First-principles data

trigonal Pt<sub>3</sub>Cd<sub>2</sub>Cu (P-3m1) was studied in OFR2, where its atomic volume equals 15.7 Å³ per atom.
Nb2C (Pnnm) was studied in PBEsol, where its atomic volume equals 13.7 Å³ per atom.
rhombohedral GeBi<sub>2</sub>Te<sub>4</sub> (R-3m) was studied in rVV10, where its atomic volume equals 33.9 Å³ per atom. In experiments on GeBi2Te4 (R-3m), the volume is 29.61 Å³/atom (diffraction).
Within r2SCAN+D3(BJ)-ATM, La3Y3Bi3Te2Se (Cm) is found to have an atomic volume of 31.6 Å³ per atom.
Within PBEsol, HgSnN2 (I-42d) is found to have an atomic volume of 16.0 Å³ per atom.
orthorhombic V<sub>5</sub>Pd (Cmmm) (at 3 GPa) was studied in MACE-MPA-0 (machine-learned potential), where its atomic volume equals 13.4 Å³ per atom.
Hf4C3N (P4/mmm) was studied in r²SCAN, where its atomic volume equals 12.3 Å³ per atom.
Within LAK, rock-salt ZrS (Fm-3m) is found to have an atomic volume of 18.4 Å³ per atom. Measurements on ZrS (P4/nmm) find a volume of 19.88 Å³/atom (diffraction).
cubic MgHf<sub>3</sub>O<sub>4</sub> (Pm-3m) was studied in MACE-MPA-0 (machine-learned potential), where its atomic volume equals 11.2 Å³ per atom.
tetragonal K<sub>2</sub>LiScI<sub>2</sub>Br<sub>4</sub> (I4/m) (-1.5% biaxial strain in the (110) plane) was studied in r²SCAN, where its atomic volume equals 31.6 Å³ per atom.
Within PET-MAD-S 1.6 (machine-learned potential), CaPdAu6 (I4/mmm) is found to have an atomic volume of 18.2 Å³ per atom.
tetragonal LaHf<sub>2</sub>Al<sub>4</sub> (I4/mmm) was studied in PBEsol, where its atomic volume equals 20.5 Å³ per atom.
Within HSE06+D3, solid hydrogen peroxide (HO) (P41212) (+2.4% biaxial strain in the (110) plane) (remark: doubtful: two programs disagree under rVV10) is found to have an atomic volume of 8.0 Å³ per atom. Experiment gives unstrained HO (P41212) a volume of 8.24 Å³/atom (diffraction).
Within r2SCAN+rVV10, tetragonal Ta<sub>3</sub>NbMo<sub>2</sub> (P4/mmm) is found to have an atomic volume of 17.0 Å³ per atom.
Within r2SCAN-L, cubic La<sub>3</sub>AlO (Pm-3m) is found to have an atomic volume of 25.5 Å³ per atom.
Within PET-OMAD-S+D3(BJ) (machine-learned potential), Zn3GaAlS6 (R3m) is found to have an atomic volume of 18.5 Å³ per atom.
Within MACE-MPA-0+D3(BJ) (machine-learned potential), orthorhombic Y<sub>2</sub>ScInN<sub>4</sub> (Pmm2) (-2.4% uniaxial strain along [001]) is found to have an atomic volume of 13.0 Å³ per atom.
WC-type RuB (+2.4% biaxial strain in the (11-20) plane) was studied in rev-vdW-DF2, where its atomic volume equals 10.5 Å³ per atom.
Within r²SCAN, orthorhombic CsPSSe<sub>2</sub> (Immm) (-0.8% uniaxial strain along [100]) is found to have an atomic volume of 33.9 Å³ per atom.
Within SevenNet-0 (machine-learned potential), Sn2Si3 (C2/m) is found to have an atomic volume of 25.9 Å³ per atom.
monoclinic RbKCaSnO<sub>4</sub> (P2/m) (-3% biaxial strain in the (001) plane) was studied in PBEsol+D3, where its atomic volume equals 14.3 Å³ per atom.
tetragonal Cu<sub>2</sub>GeS<sub>4</sub> (I-42m) was studied in r²SCAN, where its atomic volume equals 19.4 Å³ per atom.
Within N12, orthorhombic ScNbB<sub>2</sub> (Amm2) is found to have an atomic volume of 11.9 Å³ per atom.
Ga2Al3O8 (C2/m) (+1% biaxial strain in the (010) plane) was studied in SevenNet-0 (machine-learned potential), where its atomic volume equals 10.2 Å³ per atom.